First-principles data

[DFT (PBEsol)] BaPbFeO3 in Imm2, No. 44, P = 2.5 GPa: largest spin moment on one atom = 2.602 μB
[DFT-LDA] manganese thiophosphate in C2/m, No. 12: largest spin moment on one atom = 1.867 μB; vs measured: ordered moment 4.43 μB (monoclinic layered, antiferromagnetic, for Mn, neutron powder diffraction)
[r2SCAN meta-GGA] Ag2ZnMnF7 in Imma: largest spin moment on one atom = 3.760 μB
[DFT (PBE)] MnGa4 in Im-3m, No. 229: largest spin moment on one atom = 1.131 μB; vs measured: ordered moment 0.8 μB (for Mn, at 1.5 K, by neutron powder diffraction, on a polycrystal)
[DFT (PBE)] W3Fe2C in P4132: largest spin moment on one atom = 2.050 μB
[PBE+U] Eu3MnAg5 in R-3, No. 148: largest spin moment on one atom = 6.750 μB
[DFT (PBEsol)] CoAg in Pm-3m, No. 221: largest spin moment on one atom = 1.655 μB
[DFT (PBEsol)] CaCo4O8 in R-3m, +1% uniaxial strain along [0001]: largest spin moment on one atom = 0.415 μB, energy relative to the unstrained cell = 0.332 meV/atom, uniaxial stress, positive in tension = 1.058 GPa
[DFT (PBE)] Ti2Cr3Si in P63/mmc: largest spin moment on one atom = 0.000 μB
[DFT (PBE)] Ti5Fe3NiSb4 in R3m, No. 160: largest spin moment on one atom = 1.060 μB
[PBE+U] Sr2VOF6 in Cc, No. 9: largest spin moment on one atom = 1.030 μB
[DFT (PBE)] Sc11Mn3Os in Fm-3m, No. 225: largest spin moment on one atom = 2.660 μB